Calculated properties

When Cd₃HgSeS₂Te in Cm is calculated with DFT-HSE06, the highest zone-centre vibration of the computed cell is 261.0 cm⁻¹ and the energy of mixing from Cd3HgSe3Te and Cd3HgS3Te in the Cm structure is -0.008 meV/atom. We ran DFT-PBEsol on Sn₃PbSi in R3m and found that its volume is 33 Å³/atom. When Co₂HfGe₂ in I4/mmm is calculated with PET-OMat-S (machine-learned potential) (remark: without LO-TO splitting), the highest zone-center phonon frequency is 328 cm-1. We ran DFT (LDA) on Ge₂Pb₇C in R3m and found that its volume is 30 Å³/atom. When PtTiCu₂ in Cmmm is calculated with HISS (remark: without LO-TO splitting), the highest zone-center phonon frequency is 249 cm-1. When orthorhombic MgSiN₂ is calculated with DFT-HSE06, the computed smallest direct gap is 6.009 eV. Experimentally, MgSiN2 (Pna21) has a smallest direct gap of 6.35 eV (film, optical transmittance). When WF₃ in C2/m is calculated with DFT-r2SCAN (remark: doubtful: it includes the strain energy of another functional's geometry), the formation energy is -2.3 eV/atom. When Al8Cu3Ir in P422 is calculated with DFT (LDA), the formation energy is -0.3 eV/atom. When In3Al2P4Sb in Imm2 (-1.6% uniaxial strain along [100]) is calculated with DFT-r2SCAN, the energy relative to the unstrained cell is 2.075 meV/atom and the uniaxial stress, positive in tension is -1.658 GPa. When VAu5 in P2/m is calculated with PBEsol+SOC, the computed band gap is 0.0 eV. When CuCrO₂ in Cmcm (uniaxially strained by +1.5% along [100]) is calculated with DFT (LDA), the net magnetic moment is 0.0 μB/atom. We ran DFT-r2SCAN on HfCdZn in P4/nmm (using the HfAgZn cell parameters) and found that its mean distance to the nearest neighbour is 2.770 Å and its mean distance from the Cd site to its 14 nearest neighbours is 3.027 Å. We ran optPBE-vdW on ordered Ge₀.₃₇₅Si₀.₆₂₅ in R3m (uniaxially strained by +1.6% along [0001]) and found that its computed smallest direct gap is 0.685 eV. When Cd₄PbS₄Se in R3m (using the Cd₄HgS₄Se cell parameters) is calculated with DFT-r2SCAN (remark: without LO-TO splitting), the highest zone-center phonon frequency is 323 cm-1. We ran MACE-MPA-0 (machine-learned potential) on MgZn4Te5 in I-4 and found that its elastic constant C44 is 25.46 GPa, its highest zone-centre vibration of the computed cell is 236.2 cm⁻¹, its Poisson's ratio (Hill average) is 0.318, its longitudinal speed of sound in a polycrystal is 3.680 km/s, its transverse speed of sound in a polycrystal is 1.901 km/s and its elastic Debye temperature is 202.2 K. We ran r2SCAN+D4 on C₄BiSbO₆ in Cm (remark: doubtful: it includes the strain energy of another functional's geometry) and found that its energy of mixing from C2BiO3 and C2SbO3 in the C2/m structure is 2.796 meV/atom.